At the HSE level, Au2VTi5 (space group #115) shows an average DOS within approximately ±0.2 eV of the Fermi level of 0.461 states/eV per atom. According to r²SCAN+rVV10, dehydroxylated pyrophyllite (Al2Si4O11) (space group #2) has a cell volume per atom of 12.8 Å3/atom. Experiment gives Al2Si4O11 (P-1) a volume of 13.06 Å³/atom (diffraction). According to SevenNet-l3i5 (machine-learned potential), RhAg5 (space group P4/mmm) has an elastic constant C44 of 40.16 GPa, a Poisson's ratio νH in the Hill approximation of 0.386, a longitudinal sound speed in the polycrystalline material of 3.956 km/s, a polycrystalline shear wave velocity of 1.705 km/s and a Debye temperature from elastic constants of 221.8 K. According to SCAN+rVV10, A15 IrNb3 has an average DOS within approximately ±0.4 eV of the Fermi level of 0.648 states/eV per atom. At the BLYP level, cubic perovskite CsMgCl3 (space group Pm-3m) (remark: without LO-TO splitting) shows a maximum zone-center phonon frequency (no LO-TO splitting) of 180 cm⁻¹. At the TASK level, CuCNSe (space group P63mc) (remark: doubtful) shows an electron band mass of 1.05 mₑ. At the r²SCAN level, Mg4CsAs3 (space group #123) shows a min. optical phonon freq. at Γ (imag. as negative) of 38.90 cm⁻¹, an average ε∞ of 6.390 and a mean long-wavelength refractive index of 2.528. According to AM05, Ni2BaP2 (space group #139) has a cell volume per atom of 17.7 Å3/atom. According to HSE, AgAuCaSr (space group #216) has an E_form of -0.45 eV/atom. At the PET-OMat-S (machine-learned potential) level, CoMn3Tb2Si4 (space group #21) shows a compression modulus of 127 GPa. At the AM05 level, chalcopyrite-type ZnSiP2 ([110] axis strained by -3%, remaining dimensions unchanged) shows an E(ε) − E(0) of 9.794 meV per atom and a uniaxial stress (+ tensile, − compressive) of -5.561 GPa. At the HSE level, Ti2Lu2O7 (space group #12) (under uniaxial strain of -1.5% in the [001] direction) shows a cell volume per atom of 14.2 Å3/atom. According to DFT-LDA, CuAgSb (space group #216) (under biaxial strain of -4.5% in the (001) plane) has an average DOS within approximately ±0.2 eV of the Fermi level of 0.350 states/eV per atom and an average Fermi velocity of 9.230 10⁵ m/s. At the r²SCAN level, BaBi2O6 (space group P-31m) shows an electron band mass of 0.46 mₑ. According to GGA-PBEsol, Mg2Hg2ZnS5 (space group R3m) has a cell volume per atom of 22.9 Å3/atom. At the PET-OMat-S (machine-learned potential) level, NaLaTe2 (space group P-3m1) shows an E_form of -1.39 eV/atom. According to LC-ωPBE, ZnBeSi2Sb2P2 (space group #5) has a cell volume per atom of 20.8 Å3/atom. According to MACE-MPA-0+D3(BJ) (machine-learned potential), LuTaO4 (space group I41/a) has a cell volume per atom of 11.8 Å3/atom. Experiment gives LuTaO4 (P2/c) a volume of 11.92 Å³/atom (diffraction). According to GGA-PBEsol, RuRb4O4 (space group #12) (remark: without LO-TO splitting) has a maximum zone-center phonon frequency (no LO-TO splitting) of 687 cm⁻¹. At the r²SCAN+SOC level, GaAuAg2F6 (space group #12) shows a hole effective mass (harmonic mean over directions) of 2.663 mₑ. According to DFT-LDA, Sb2Se2Te (space group #166) (under uniaxial strain of -2% in the [11-20] direction) has a min. optical phonon freq. at Γ (imag. as negative) of 59.96 cm⁻¹. At the r²SCAN+rVV10 level, PtPbBiO6 (space group P312) shows a cell volume per atom of 13.7 Å3/atom. According to SevenNet-0 (machine-learned potential), ZrLiCsF6 (space group #149) has a cell volume per atom of 19.5 Å3/atom. At the GGA-PBEsol level, Pb2CsF5 (space group #139) ([100] axis strained by +1.6%, remaining dimensions unchanged) shows an E(ε) − E(0) of 1.406 meV per atom and a uniaxial stress (+ tensile, − compressive) of 1.443 GPa. At the RS-DDH+SOC level, InBiTa2O8 (space group P-1) (+1.6% biaxial strain in the (001) plane) shows a computed minimum direct band gap of 4.545 eV. At the GGA-PBEsol level, SnScAg2 (space group #123) shows an electrical resistivity at 300 K of 15.8 micro-ohm cm. According to PET-MAD-S 1.6 (machine-learned potential), TaNb3V4Al4 (space group Pmm2) (+0.5% biaxial strain in the (001) plane) (remark: without LO-TO splitting) has a maximum zone-center phonon frequency (no LO-TO splitting) of 512 cm⁻¹. At the HSE level, Rb6OTe2 (space group P-3m1) (on the lattice of Cs6OTe2) shows a computed energy band gap of 2.10 eV. At the evGW0@r²SCAN level, ZrS2 (space group #166) (under biaxial strain of -3% in the (0001) plane) shows a computed minimum direct band gap of 2.758 eV. At the DD-RSH-CAM level, B-type Y2O3 shows a computed energy band gap of 7.05 eV. As measured, Y2O3 (Ia-3) has a band gap of 5.5 eV. According to r²SCAN, AlGa4BAs6 (space group #156) (same cell size and shape as Ga4AlBP6) has a computed energy band gap of 0.47 eV. According to HISS, Cu (under uniaxial strain of +2% in the [110] direction) has an average DOS within approximately ±0.2 eV of the Fermi level of 0.210 states/eV per atom and an average Fermi velocity of 15.53 10⁵ m/s.